First-principles data

| Compound | Space group | measured | Method | Remark | Result |
|---|---|---|---|---|---|
| CaSm3H6 | R-3m, #166 | - | PBE | - | D_calc 5.27 g/cc; energy above the convex hull of competing phases 19 meV/atom; electronic density of states at the Fermi level N(EF) 0.40 per eV per atom |
| InMoF6 | R-3, #148 | - | r2SCAN | - | total magnetic moment per atom 0.00 μB per atom |
| Hg2AuSe2F | C2/m, #12 | - | HSE06 | - | calculated Eg 3.12 eV |
| NaBi3O4(IO3)2 | P1, #1 | - | PBE | - | cell volume per atom 17.7 Å³ per atom |
| CoPS | Pca21 | - | DD-r²SCANH | - | smallest vertical gap relative to the band gap Eg, both from DD-r2SCANH 0.43 eV |
| La4Cu3ReO12 | Pmmn | - | r2SCAN | - | D_calc 6.19 g/cc; energy above the convex hull of competing phases 36 meV/atom; cohesion energy 5.94 eV per atom |
| h-magnesium oxide | P63/mmc, #194 | MgO (Fm-3m): density 3.579 g/cm³ (single crystal, 298 K), cohesive energy 5.182 eV per atom (enthalpy of atomization) | r²SCAN+rVV10 | - | D_calc 3.06 g/cc; energy above the convex hull of competing phases 77 meV/atom; cohesion energy 5.28 eV per atom |
| ordered HfGe0.5Si0.5Se | P4/nmm, #129 | - | r2SCAN | - | cell volume per atom 18.5 Å³ per atom |
| LaC6 | R-3m, #166 | - | r2SCAN | - | D_calc 4.49 g/cc; energy above the convex hull of competing phases -4 meV/atom; cohesion energy 7.23 eV per atom; electronic density of states at the Fermi level N(EF) 0.24 per eV per atom |
| tetragonal Mn2PtGa | - | - | r2SCAN | - | formation energy per atom -0.52 eV per atom |
| CuV2S4 | I41/amd, #141 | - | r2SCAN | - | total magnetic moment per atom 0.43 μB per atom |
| Na3Cd2Cl7 | R-3m, #166 | - | HSE06+D3 | - | formation energy per atom -1.62 eV per atom |
| BaGa2As2O7 | R32 | - | r²SCAN+rVV10 | - | calculated Eg 4.48 eV |
| Li3Co5O8 | R-3m | - | r2SCAN | - | cell volume per atom 8.5 Å³ per atom |
| Hg2FeWO6 | P-1, #2 | - | r²SCAN+U | - | D_calc 8.69 g/cc; energy above the convex hull of competing phases 114 meV/atom |
| Ba2PBr | P63/mmc, #194 | Ba2PBr (anti-α-NaFeO2 type, R-3m): density 4.33 g/cm³ | r²SCAN+rVV10 | - | D_calc 4.32 g/cc; energy above the convex hull of competing phases 15 meV/atom; cohesion energy 4.21 eV per atom |
| Rb4SnO4 | P-421c, #114 | Rb4SnO4 (P-1): volume 22.45 Å³/atom (293 K, diffraction) | PBE | - | cell volume per atom 23.8 Å³ per atom |
| BaAgBr3 | Pnma, #62 | - | HSEsol | - | formation energy per atom -1.66 eV per atom |
| NiGaV3Se8 | R3m, #160 | - | r2SCAN | the magnetic order is undecided | total magnetic moment per atom 0.00 μB per atom |
| NaSiB | P63/mmc, #194 | - | r²SCAN+rVV10 | - | bulk modulus B0 72 GPa |
| Li4SnS3 | R-3m | - | r2SCAN | - | formation energy per atom -1.21 eV per atom |
| TaV2O6 | P42/mnm, #136 | - | r²SCAN+rVV10 | - | largest atom-resolved magnetic moment 1.19 μ_B; saturation magnetisation μ_0M_s 0.37 T; magnitude of the spin polarization at the Fermi level 100 %; min(E_non-FM) − EFM 11 meV per magnetic atom |
| BaCu2Se2 | Pnma, #62 | volume 21.75 Å³/atom (diffraction) | r2SCAN | - | cell volume per atom 21.7 Å³ per atom |
| Sr4CaSb4 | Cmce, #64 | - | r²SCAN+rVV10 | - | calculated Eg 0.22 eV |